{"compound": "Ca₄Sn₃GeN₈", "space_group": "R3̄m", "system": "neutral Ca vacancy (VCa) (site 1 of 2), 32-atom supercell", "method": "r²SCAN", "mean outward relaxation of the nearest neighbours around the defect [angstrom]": 0.135, "largest displacement of a host atom [angstrom]": 0.137}
{"compound": "strontium zincate (SrZnO₂)", "space_group": "Pnma", "system": "(010) slab, slab thickness = 6.6 Å", "measured": "SrZnO2 (Pnma): band gap = 3.95 eV (nanostructure, optical absorption edge)", "method": "HSE", "theoretical minimum direct band gap [eV]": 3.142}
{"compound": "alpha-mercury(II) sulfide", "system": "Cd dopant on a Hg site (CdHg), doped with 16.7% cadmium", "measured": "undoped HgS (hexagonal, P3121): band gap = 2.0 eV (300 K)", "method": "SCAN0", "theoretical maximum gap around the Fermi energy [eV]": 3.227, "theoretical gap between the highest occupied and lowest unoccupied levels [eV]": 3.227}
{"compound": "NbFe₂Te₃", "space_group": "P2₁/m", "system": "ultrathin sheet, 2 layers thick", "method": "rVV10", "DOS within ~0.2 eV of EF [states/eV per atom]": 0.445, "spin polarisation near the Fermi level [%]": -9.78, "maximum atom-resolved spin moment [μ_B]": 2.425}